Compound & Symmetry & lab value & Method & Volume [Å³ per atom] \\
\hline
TiIr & Cmmm & TiIr (P4/mmm): volume = 14.74 Å³/atom (diffraction) & r2SCAN meta-GGA & 14.8 \\